{"compound": "TaTi₂HfO₈", "space_group": "Cmmm", "method": "CHGNet 0.3.0 (machine-learned potential)", "V/N [Å3/atom]": 11.6}
{"compound": "Al₂InSb₂As", "space_group": "P3m1", "method": "PW91", "V/N [Å3/atom]": 30.2}
{"compound": "cubic perovskite lead zirconate", "method": "GGA-PBEsol", "V/N [Å3/atom]": 14.2, "lab value": "PbZrO3 (Pbam): volume = 14.25 Å³/atom (300 K, diffraction)"}
{"compound": "Sn₅Ge₆Si₃", "space_group": "R3m", "system": "-1% biaxial strain in the (0001) plane", "method": "GGA-PBEsol", "V/N [Å3/atom]": 25.8}
{"compound": "Ga₃PO₇", "space_group": "R3m", "system": "+3% biaxial strain in the (0001) plane", "method": "GGA-PBE", "V/N [Å3/atom]": 11.9, "lab value": "unstrained Ga3PO7 (R3m): volume = 10.98 Å³/atom (293 K, diffraction)"}
{"compound": "CoPd", "space_group": "P-6m2", "system": "+1.5% uniaxial strain along [0001]", "method": "GGA-PBEsol", "V/N [Å3/atom]": 12.8}
{"compound": "Sn6SiO8", "space_group": "P63mc", "system": "+0.5% uniaxial strain along [0001]", "method": "GGA-PBE", "V/N [Å3/atom]": 19.2, "lab value": "unstrained Sn6SiO8 (P63mc): volume = 18.77 Å³/atom (diffraction)"}
{"compound": "Cr₃Cd₂O₈", "space_group": "P-1", "method": "PBE+U", "V/N [Å3/atom]": 12.0}
{"compound": "CuPt-ordered In₀.₅Ga₀.₅As", "space_group": "R3m", "system": "-1% biaxial strain in the (0001) plane", "method": "GGA-PBEsol", "V/N [Å3/atom]": 25.1}
{"compound": "Ca2SnGeF8", "space_group": "P4mm", "system": "at 4 GPa", "method": "DFT-LDA", "V/N [Å3/atom]": 12.2}
{"compound": "NiSnPF", "space_group": "P4/mmm", "method": "GGA-PBEsol", "V/N [Å3/atom]": 16.4}
{"compound": "AlGaLi₂Ge₂", "space_group": "R3m", "method": "GGA-PBE", "V/N [Å3/atom]": 18.4}